1. ScMn4Al8 (I4/mmm): r2SCAN density of states within about 0.4 eV of the Fermi level 0.567 states/eV per atom
2. ordered Sn0.75Ge0.25O2 (Cm), neutral Ge on the Sn site (site 3 of 3), pure-element reservoirs, 36-atom supercell: LDA (remark: doubtful: it includes the strain energy of another functional's geometry) defect formation energy -0.01 eV
3. TaAu, (101) slab, parent-cubic {111} orientation, with a thickness of about 12 Å: HISS calculated band gap 0.00 eV
4. EuCuSb (P63/mmc), Pb substituting for Sb, 1 in 8: PBEsol+SOC net spin moment of the cell 54.88 μB, largest spin moment on one atom 6.502 μB, largest orbital moment on one atom, in size 0.407 μB
5. Sr2Sn(001) surface (Pnma), 15.0 Å thin film: PBEsol electron affinity 2.43 eV
6. MnFe3 (P63/mmc): PBEsol (remark: doubtful) density of states within about 0.2 eV of the Fermi level 0.941 states/eV per atom, spin polarisation near the Fermi level -19.64 %, shear modulus (Hill average) 185.7 GPa, Young's modulus (Hill average) 444.1 GPa, elastic constant C11 513.5 GPa, elastic constant C12 164.1 GPa
7. α-ruthenium tetraphosphide (P21/c): HSE06 lattice constant a 4.674 Å, lattice constant b 4.663 Å, lattice constant c 7.096 Å, density 4.895 g/cm³, mean distance to the nearest neighbour 2.206 Å, β of the conventional cell 99.35 ° [measured: density = 4.86 g/cm³ (r (CdP4 type), 298 K, X-ray density)]
8. titanium(II) sulfide (P-6m2), I substituting for S, substituted fraction x = 1/27: MS0 density of states within about 0.4 eV of the Fermi level 0.267 states/eV per atom
9. zinc(II) selenide (R3m): PBEsol volume 22.4 Å³ per atom [measured: ZnSe (F-43m): volume = 22.55 Å³/atom (diffraction)]
10. BeAg2I4 (I-42m): GLLB-SC calculated widest gap near the Fermi level 3.970 eV, calculated gap between filled and empty levels 3.970 eV
11. Ca2Ru3CoB4 (P-4m2), C substituting for B (next to 4 Ru), substituted fraction x = 1/16: r2SCAN lattice constant a 3.884 Å, lattice constant c 9.791 Å, mean distance from the doped site to its 4 nearest neighbours 1.988 Å, change in volume per atom -0.404 %
12. Ag2In4BiSbTe4 (C222): r2SCAN density 5.985 g/cm³, mean distance to the nearest neighbour 2.816 Å, lattice constant a 6.535 Å, lattice constant b 19.70 Å, lattice constant c 6.536 Å, mean distance from Sb to its 4 nearest neighbours 2.830 Å
13. Zr3TiFe2As3 (Amm2): HSE06 density of states within about 0.4 eV of the Fermi level 0.351 states/eV per atom, spin polarisation near the Fermi level -13.05 %, largest spin moment on one atom 2.850 μB, energy of mixing from Ti4Fe2As3 and Zr4Fe2As3 in the Amm2 structure -76.80 meV/atom
14. Rb2PdH4 (P42/mnm): r2SCAN density 3.177 g/cm³, mean distance to the nearest neighbour 2.027 Å, lattice constant a 5.863 Å, lattice constant c 8.557 Å, mean distance from Rb to its 8 nearest neighbours 2.990 Å [measured: a = 5.827, c = 8.495 Å]
15. Hf2Zr2WC5 (R3m), Nb substituting for Hf (site 2 of 2), substituted fraction x = 1/6: r2SCAN (remark: doubtful: the cells may differ in a second way, such as a distortion that only some of them made, so their differences needn't come from the stated change) substitution energy 0.60 eV
16. Hf4Zr2S3 (P-1): PBEsol bulk modulus 140 GPa